Simulation summary

When NaCl-type BrRb is calculated with PBEsol, the shear modulus (Hill average) is 6.94 GPa, the Young's modulus (Hill average) is 17.87 GPa, the elastic constant C11 is 33.66 GPa, the elastic constant C12 is 4.12 GPa, the elastic constant C44 is 3.96 GPa and the highest zone-centre vibration of the computed cell is 90.17 cm⁻¹. When it is measured, the shear modulus is 6.46 GPa, the Young's modulus is 16.71 GPa (NaCl structure, polycrystal, 298 K, Voigt-Reuss-Hill average of single-crystal constants, from single-crystal elastic constants), the C11 is 31.55 GPa (fcc, single crystal, 300 K, adiabatic, ultrasonic), the C12 is 4.672 GPa (NaCl type, single crystal, 298 K, adiabatic) and the C44 is 3.9 GPa (single crystal, 298 K, adiabatic).